## B2PN (space group P3m1)
DFT (r2SCAN) results
volume: 8.8 Å³ per atom

## tetragonal LiScO2 (space group I41/amd, No. 141)
DFT (r2SCAN) results
volume: 10.1 Å³ per atom

## orthorhombic Pd4S (space group Cmcm, No. 63)
DFT (r2SCAN) results
volume: 16.8 Å³ per atom

## Cu3Au-type Pt3Pb
DFT (r2SCAN) results
volume: 17.1 Å³ per atom
measured: volume 16.71 Å³/atom (diffraction)

## orthorhombic La2Ni2GaGe3 (space group Amm2, No. 38)
DFT-LDA results
volume: 18.3 Å³ per atom

## trigonal LiBe4AlN4 (space group P-3m1, No. 164)
DFT (r2SCAN) results
volume: 7.0 Å³ per atom

## trigonal PdPtCu (space group P3m1, No. 156)
DFT (r2SCAN) results
volume: 14.0 Å³ per atom

## monoclinic LiBaPtGe (space group P21/m, No. 11)
DFT (PBE) results
volume: 25.1 Å³ per atom